DFT results

AlB$_{2}$N$_{3}$ (space group #42); HSE06@PBE; computed smallest direct gap 3.756 eV
hafnium silicate (space group #187), (10-10) in-plane biaxial strain of +2%; WC; computed smallest direct gap 4.834 eV
SnTeO$_{4}$ (space group #65), pressure: 15 GPa; LDA; computed smallest direct gap 1.919 eV
HfZrTi$_{2}$O$_{8}$ (space group #8), sheared by +1.12% between the [010] and [100] axes; WC; computed smallest direct gap 2.999 eV
KLaSn$_{2}$O$_{6}$ (space group #123), (100) in-plane biaxial strain of -1.6%; PBEsol; computed smallest direct gap 2.308 eV
bismuth selenochloride (space group #62), pressure: 6 GPa; PBE; computed smallest direct gap 1.442 eV
α-silicon nitride, -0.5% uniaxial strain parallel to [11-20]; GLLB-SC; computed smallest direct gap 7.577 eV [experiment: unstrained Si3N4 (P31c): optical gap = 5.6 eV (powder, diffuse reflectance edge)]
MgB$_{2}$ZrO$_{6}$ (space group #148), (0001) plane strained biaxially by -2.25%, remaining dimensions unchanged; PBEsol; computed smallest direct gap 4.456 eV